crystal; symmetry; functional; volume [Å³/atom]; observed
TiW; No. 65; DFT-PBEsol; 15.6; -
AuPt; No. 187; DFT (r2SCAN); 16.4; -
β-brass (CuZn); Pm-3m; DFT-PBE; 13.1; volume 12.77 Å³/atom (diffraction)
AlCu₂InO₄; No. 12; SevenNet-l3i5 (machine-learned potential); 12.2; -